Calculated properties

C5 Nb2 Si3 [R3m, #160]
functional: SCAN
calculated electronic band gap: 0.0 eV

Ga3AlO6 [Cm], at 2 GPa
functional: PBE+D3
calculated electronic band gap: 2.6 eV
experimental value: Al0.5Ga1.5O3 (alloy, monoclinic beta, C2/m): band gap 5.15 eV (film, XPS energy loss onset)

Al1 B3 N4 [P6̄m2, #187]
functional: GFN1-xTB (tight binding)
remark: doubtful: it relaxed to a cell whose proportions differ from the given one's by over 8%
calculated electronic band gap: 0.0 eV

hcp Ag, ε_biax = +1.5% in the (0001) plane, all other strains zero
functional: AM05
calculated electronic band gap: 0.0 eV
experimental value: unstrained Ag (phase not stated): band gap 0 eV (a metal, no gap)

C2 In2 Mn3 Re3 [Pmmm, #47]
functional: WC
remark: not the ground state
calculated electronic band gap: 0.0 eV

Eu1 Pb3 [P4/mmm, #123], +5.4% [110]/[001] shear strain
functional: PBEsol
calculated electronic band gap: 0.0 eV

hexagonal BN, under 3 GPa pressure
functional: B3LYP
calculated electronic band gap: 5.0 eV
experimental value: BN (hexagonal, P63/mmc) at ambient pressure: band gap 6.0 eV

Ba1 K2 O4 Sn1 [C2/m, #12]
functional: LAK
calculated electronic band gap: 2.3 eV

In8 S1 Se3 Te4, ultrathin sheet, in-plane εxx = εyy = +1.5%
functional: PBE0@PBE
calculated electronic band gap: 2.5 eV

Fe1 Hf2 Ni1 O6 [R3, #146], under biaxial strain of +1.5% in the (0001) plane
functional: PBEsol
calculated electronic band gap: 0.0 eV

Si
functional: HSE06
calculated electronic band gap: 1.2 eV
experimental value: band gap 1.12 eV (cubic, 298 K)

O1 Rb1 [P6̄2m, #189]
functional: HSE06@PBE
calculated electronic band gap: 3.9 eV